DFT results

## ordered Mg0.5Zn0.5O [Cm, No. 8], neutral Zn vacancy, biaxially strained by +3% in the (11-20) plane, cell of 32 atoms
DFT-LDA results
total spin moment per cell: 2 μB
largest single-site spin moment (m_max): 0.326 μB

## ordered AlSe0.625S0.375 [P3m1, No. 156], neutral Se vacancy (site 5 of 5), 48 atoms per supercell, pure elements as reference
PET-OMat-S+D3(BJ) (machine-learned potential) results
E_f: 3.1 eV

## tetragonal InTe (100) surface [I4/mcm, No. 140], t_film = 12.9 Å
DFT (PBE) results
surface energy: 0.1 J/m²

## RuRhGa2 [Fm-3m, No. 225], neutral Ru vacancy, supercell of 32 atoms
DFT (PBEsol) results
density of states within about 0.4 eV of the Fermi energy: 0.349 states/eV per atom

## β-InSe [P6_3/mmc, No. 194], 2D form, 2-layer
WC results
calculated smallest valence-to-conduction band gap at the same k-point: 1.126 eV
expt.: bulk InSe (P63/mmc): band gap = 1.34 eV (single crystal, 17 K, optical absorption edge)

## Hf4Al2CN [P-3m1], neutral B interstitial, 32-atom cell
DFT (PBE) results
density of states within about 0.4 eV of the Fermi energy: 0.352 states/eV per atom

## CoCu3 (001) surface [Cmcm, No. 63], t_film = 3.5 Å
DFT (PBEsol) results
density of states within about 0.2 eV of the Fermi energy: 1.106 states/eV per atom
spin polarisation near the Fermi level: -67.75 %
largest single-site spin moment (m_max): 1.647 μB

## Na2Cu2TeO6 [C2/m]
r2SCAN meta-GGA results
largest single-site spin moment (m_max): 0.650 μB

## Zn2SnO4 [Pbam]
DFT (PBE) results
calculated band gap: 1.1 eV

## FeCoNi, (100)-oriented film, t_film ≈ 12 Å, surface ∥ parent {0001}_hex
DFT (PBEsol) results
vacuum work function: 5.2 eV

## CoPd [P-6m2, No. 187]
PET-OMat-S (machine-learned potential) results
E_form: 0.1 eV/atom

## TaW2Mo2 [Fmm2, No. 42]
PET-OMAD-S (machine-learned potential) results
E_form: 0.0 eV/atom

## Rb4PtPdC4 [P-3m1], (11-20) surface, 8.0 Å film
revPBE results
remark: doubtful: it includes the strain energy of another functional's geometry
surface energy: 0.4 J/m²

## CsRbO6Cl2 [R3m], Te substituting for Cl (site 2 of 2), 1 in 6
HSE06@PBE results
calculated largest gap near E_F: 4.331 eV
calculated electronic gap between occupied and empty levels: 1.749 eV
total spin moment per cell: 1 μB
largest single-site spin moment (m_max): 0.144 μB

## rock-salt YSb (110) surface [Fm-3m, No. 225], t_film = 10.8 Å
r2SCAN meta-GGA results
vacuum work function: 4.1 eV

## Hf5ZrTiN7 [R3m, No. 160]
DFT (PBE) results
density of states within about 0.4 eV of the Fermi energy: 0.331 states/eV per atom

## Sb2Te3 [R-3m], neutral Sb vacancy, 35-atom cell, Sb-rich
DFT-LDA results
remark: doubtful: it includes the strain energy of another functional's geometry
E_f: 1.8 eV

## ordered Ge0.25Si0.75O2 [Cmmm, No. 65]
DFT (PBEsol) results
calculated largest gap near E_F: 3.891 eV
calculated electronic gap between occupied and empty levels: 3.891 eV

## CSi2 (110) surface [Imma, No. 74], t_film = 5.1 Å
DFT (PBE) results
vacuum work function: 4.1 eV

## alpha-MgCl2, 2D form, 1 layer thick
DFT-LDA results
EA: 3.0 eV

## Cs2TlInI4 [P2/m, No. 10]
DFT (PBE) results
mixing energy relative to CsTlI2 and CsInI2 in the P-3m1 structure: 0.071 meV atom⁻¹

## Sn4As3P [Pm-3m]
r2SCAN+D3(BJ)-ATM results
density of states within about 0.4 eV of the Fermi energy: 0.314 states/eV per atom

## NaLi5CdBr8 [Immm, No. 71]
DFT (PBEsol) results
remark: doubtful
hole eff. mass (directional harmonic avg.): 1.277 m0

## Ba2SrPt3Sb3 [R32], Bi substituting for Sb, 1 in 12
PET-OMat-S (machine-learned potential) results
substitutional energy: 0.6 eV

## TiGe2 [Immm], (010) surface, 3.5 Å film
DFT (PBE) results
remark: doubtful: it includes the strain energy of another functional's geometry
surface energy: 1.0 J/m²

## CsH2AsO4 [P2_1/m, No. 11]
AM05 results
electron effective mass: 0.53 m0

## ordered Mg0.5Cd0.5S (11-20) surface [P3m1, No. 156], t_film = 8.1 Å
r2SCAN+rVV10 results
IP: 6.6 eV

## CrOBr, 2D form
rev-vdW-DF2 results
largest single-site spin moment (m_max): 2.869 μB

## ordered Si0.5Sn0.5 [Imm2, No. 44]
DFT (PBE) results
unit-cell parameter a: 4.287 Å
cell parameter along the b axis: 7.423 Å
lattice parameter c: 7.388 Å

## BiSbSeTe2 [C2/m, No. 12], 2D form, 1 layer thick
PBE+D3(BJ) results
EA: 4.3 eV

## Ba2AgSb [Fm-3m]
SevenNet-0 (machine-learned potential) results
volume: 37 A^3/atom

## wurtzite InN [P63mc], (11-20) surface, 7.2 Å film
B3LYP results
calculated band gap: 1.5 eV
expt.: bulk InN (P63mc): band gap = 0.7 eV (300 K, direct)